We ran HSE06@PBE on MgZnSe2 (space group Cm, no. 8) (ε_biax = +0.8% in the (100) plane) and found that its theoretical band gap Eg is 2.87 eV.
When Al2PAs (space group P3m1, no. 156) is calculated with DFT (r2SCAN), the εs is 9.9.
When Sr4SiIBr3 (space group P-43m) is calculated with rSCAN (remark: doubtful: it includes the strain energy of another functional's geometry), the formation enthalpy is -1.49 eV atom⁻¹.
We ran DFT-PBEsol on TaTiWMo (space group Pmmn) (-3% uniaxial strain along [100]) and found that its theoretical band gap Eg is 0.00 eV.
We ran optB88-vdW on In2GaYN4 (space group Pm) (at 3 GPa) and found that its theoretical lowest direct band-gap energy E_dir is 0.764 eV.
We ran DFT-PBEsol on CdS (space group P3m1, no. 156) and found that its electron effective mass is 0.12 m_e. As measured, CdS (wurtzite, P63mc) has an electron mass of 0.205 m_e (single crystal, exciton magneto-absorption).
We ran PET-OMat-S (machine-learned potential) on ZrNiGeSi (space group Pmn2_1, no. 31) and found that its bulk modulus is 101 GPa.
When In7P6As (space group Imm2, no. 44) is calculated with DFT (LDA) (remark: doubtful: it includes the strain energy of another functional's geometry), the formation enthalpy is -0.20 eV atom⁻¹.
We ran r2SCAN+rVV10 on SnGeSe2 (space group Pmn2_1, no. 31) (ε_biax = +1.2% in the (010) plane) and found that its theoretical lowest direct band-gap energy E_dir is 1.007 eV.
When HfZrAs3Se (space group P4mm, no. 99) (+3% biaxial strain in (110), no Poisson relaxation) is calculated with DFT (LDA), the mean nearest-neighbour (NN) spacing is 2.747 Å, the distance from hafnium to the closest atom in its first coordination shell is 2.799 Å and the longest Hf bond length in the first coordination shell is 2.897 Å.
We ran rev-vdW-DF2 on a sheet of SnGePCl (+2.25% biaxial strain in its plane) and found that its total energy per atom referenced to zero strain is 4.532 meV per atom and its average in-plane stress σ2D (+ tensile, − compressive) is 1.248 N/m.
We ran DFT (r2SCAN) on CaZrPd4P4 (space group C2/m, no. 12) (ε_biax = -1% in the (100) plane) and found that its V/N is 16.0 Å³ per atom.
We ran MACE-MPA-0 (machine-learned potential) on CdCuGa4O8 (space group F-43m, no. 216) and found that its V/N is 11.4 Å³ per atom.
We ran PET-OMat-S (machine-learned potential) on tetragonal BaTiO3 (ε_biax = -1% in the (001) plane) and found that its total energy per atom referenced to zero strain is 1.761 meV per atom and its mean in-plane stress σ∥ (positive = tensile) is -2.002 GPa.
We ran DFT (r2SCAN) on Mg5ZnO6 (space group C2/m, no. 12) (remark: doubtful: it includes the strain energy of another functional's geometry) and found that its formation enthalpy is -2.79 eV atom⁻¹.
We ran WC on Fe3PdPt3Ni5 (space group Pmmm) and found that its total magnetic moment per atom is 1.14 μ_B/atom.
When MnSnO3 (space group R3c, no. 161) (ε_biax = -3% in the (0001) plane) is calculated with rigid-ion Morse (force field), the V/N is 11.4 Å³ per atom. Measurements on unstrained MnSnO3 (R-3) find a volume of 12.02 Å³/atom (diffraction).
When Ca6GaN5 (space group P6_3/mcm, no. 193) (same cell size and shape as Sr6GaN5) is calculated with r2SCAN+D3(BJ), the theoretical band gap Eg is 1.15 eV.
We ran DFT-PBEsol on PbSnC2 (space group P-4m2, no. 115) and found that its formation enthalpy is 1.09 eV atom⁻¹.
We ran DFT (r2SCAN) on MgBi2 (space group P6/mmm, no. 191) (remark: doubtful: the cell is unstable against strain in DFT) and found that its second-order elastic constant C11 is 45.75 GPa, its second-order elastic constant C12 is 64.99 GPa, its second-order elastic constant C13 is 21.23 GPa, its second-order elastic constant C33 is 124.7 GPa and its second-order elastic constant C44 is -3.61 GPa.
When C54 TiGe2 is calculated with PET-MAD-S 1.6 (machine-learned potential), the formation enthalpy is -0.40 eV atom⁻¹.
We ran DFT (LDA) on NbTa (space group Cmmm, no. 65) and found that its theoretical band gap Eg is 0.00 eV.
When Cd4Zn2SSe5 (space group P3m1, no. 156) (ε_biax = -0.5% in the (0001) plane) is calculated with DFT (r2SCAN), the electron effective mass is 0.11 m_e.
When Mo (space group Im-3m) is calculated with revPBE, the total density of states (TDOS) at EF is 0.600 states/eV per atom, the mean carrier speed at the Fermi energy is 7.949 10⁵ m/s, the G_Hill is 119.9 GPa, the polycrystalline Young's modulus (Hill) is 311.5 GPa, the second-order elastic constant C11 is 457.4 GPa and the second-order elastic constant C12 is 159.0 GPa. When it is measured, the shear modulus is 117 GPa (297 K), the Young's modulus is 331 GPa (wire filament), the C11 is 455 GPa (single crystal) and the C12 is 168 GPa (single crystal, 298 K).